Simulation summary

Q: What does HSE06 give for LaRhS3 [Pnma, No. 62]?
A: The formation energy per atom is -1.6 eV per atom.

Q: What does PBE give for Li4Y3Si4 [Immm]?
A: The density is 3.36 g/cm3, the E_hull (compound itself excluded from the hull) is 4 meV/atom, the energy of cohesion is 3.96 eV per atom and the DOS(E_F) is 0.25 per eV per atom.

Task: estimate the r2SCAN result for KCo2O4 [C2/m, No. 12].
Answer: average volume per atom 12 Å³ per atom

Q: What does r2SCAN give for Li2C3Se [P-3m1, No. 164]?
A: The density is 2.42 g/cm3, the E_hull (compound itself excluded from the hull) is 52 meV/atom and the energy of cohesion is 5.42 eV per atom.

Q: What does r2SCAN+rVV10 give for Mg8O8S3 [P-4, No. 81]?
A: The computed VBM–CBM gap is 1.6 eV.

Q: What does r2SCAN+rVV10 give for Cs2SnI2Br4 [I4/mmm, No. 139]?
A: The computed VBM–CBM gap is 0.9 eV.
In experiments on Cs2SnI2Br4 (alloy, Fm-3m), the optical gap is 1.63 eV (film, UV-vis-NIR absorption edge).

Task: estimate the r2SCAN+rVV10 result for Te4Se5 [P3m1, No. 156].
Answer: density 5.88 g/cm3, E_hull (compound itself excluded from the hull) 29 meV/atom and energy of cohesion 2.58 eV per atom

Q: What does r2SCAN+rVV10 give for GdHBr [R-3m, No. 166]?
A: The formation energy per atom is -1.3 eV per atom.